Simulation summary

compound & symmetry & system & expt. & theory & result \\
\hline
rock-salt caesium hydride & - & - & volume = 32.40 Å³/atom (diffraction) & r2SCAN & volume per atom 32.4 Å³/atom \\
Ca₃Be₃AsP₃ & P6₃mc & - & - & r2SCAN & calculated density 2.84 g/cm3; E_coh per atom 3.96 eV/atom; N(E_F) 0.18 per eV per atom \\
K3CoO4 & I-42m & - & - & r2SCAN & volume per atom 18.0 Å³/atom \\
CoV₂O₄(OH) & Cc & - & - & r2SCAN & magnetization M 0.00 μ_B/atom \\
Ta₂Ni₃ & Immm & - & - & r2SCAN & calculated density 13.27 g/cm3; decomposition energy ΔE_d (compound minus competing phases) 113 meV/atom; E_coh per atom 6.17 eV/atom; N(E_F) 0.75 per eV per atom \\
Eu₂H₂(BH₄)Br & Pmm2 & - & - & r2SCAN & formation energy per atom -0.78 eV/atom \\
Ba2CrNpO6 & Fm-3m & - & - & r2SCAN+U & calculated density 7.67 g/cm3 \\
AgLaO₂ & R3̄m & - & - & PBE & formation energy per atom -2.20 eV/atom \\
RhNbO₄ & P4̄2₁m & - & - & r2SCAN & calculated density 6.44 g/cm3; decomposition energy ΔE_d (compound minus competing phases) -25 meV/atom; E_coh per atom 5.95 eV/atom \\
La2Ni9Zn8 & R-3m & - & - & r2SCAN & formation energy per atom -0.31 eV/atom \\
ordered Sc₀.₂₅Ga₀.₇₅N & Pm3̄m & - & - & HSE06 & calculated E_g 1.32 eV \\
PtRuSiS3 & P21 & - & - & r2SCAN & magnetization M 0.00 μ_B/atom \\
RbEuS₂ & R3̄m & - & - & PBE & magnetization M 1.50 μ_B/atom \\
EuPt₄Ag & F4̄3m & - & - & r2SCAN & elastic shear modulus 68 GPa; E-modulus 180 GPa \\
Na2Mn2Si2O7 & C2 & pH: 7 & - & a Pourbaix diagram (r2SCAN, with tabulated energies of ions and oxides) & thermodynamic driving force for aqueous decomposition at pH 7 and a potential of 0.6 V 0.23 eV/atom; fraction of atoms, not counting oxygen and hydrogen, that pass into solution or the gas phase at pH 7 and a potential of 0.6 V 100 %; PBR based on oxygen-containing solid products (pH 7, 0.6 V) 0.0 \\
Al2Te2Se & Imm2 & - & - & HSEsol & formation energy per atom -0.68 eV/atom \\